Calculated properties

Compound, Symmetry, experimental value, Method, Remark, Result
orthorhombic PdSrBaSi₃, Fmmm, -, r2SCAN, -, formation energy -0.7 eV/atom
orthorhombic Sn₄Sr, Cmcm, "Debye temperature = 170 K (roughly, from the low-temperature heat capacity, on a single crystal)", r2SCAN, "metallic, and in good metals electrons carry most of the heat", bulk over shear modulus 2.66; longitudinal sound speed 3.22 km/s; transverse sound speed 1.61 km/s; mean sound speed 1.81 km/s; Debye temperature 175 K; minimum lattice thermal conductivity 0.38 W/(m K)
monoclinic Cd₂SO₆H₂, C2/c, -, HSE06, -, computed band gap 4.6 eV
tetragonal FeZr₅Sb₂, I4/mcm, -, r2SCAN, -, net magnetic moment 0.3 μB/atom
C17H15N3S2, P-1, -, r2SCAN+rVV10, -, distance to the next valence band 0.00 eV
orthorhombic CH₁₀AlFN₂O₆P₂, Cmcm, -, r2SCAN+rVV10, -, hole mass (along c) 8.3 m_e; hole mass (along a) 10 m_e; hole mass (along b) 22 m_e
monoclinic MnZnAs₂O₇, P2₁/c, -, HSE06, -, sizes of the largest moments within atomic spheres (Mn) 4.22 μB
tetragonal Pt₅Mg₂Li, I4/mmm, -, r2SCAN, -, formation energy -0.7 eV/atom
tetragonal V₂AcGdO₈, I4̄m2, -, r2SCAN, -, effective density of valence states at 300 K 4.2e+20 per cm³; distance to the next valence band of its spin 0.00 eV; distance to the valence top of the other spin 0.02 eV
trigonal CuNi₂Sc₃, P3̄m1, -, r2SCAN, -, bulk modulus 110 GPa
monoclinic Ir₂Rh₆Cr, C2/m, -, r2SCAN, -, volume 14 Å³/atom
hexagonal TlPdTb, P6̄2m, -, r2SCAN, -, resistivity times mean free path along worst axis 32.2 ×10⁻¹⁶ Ω m²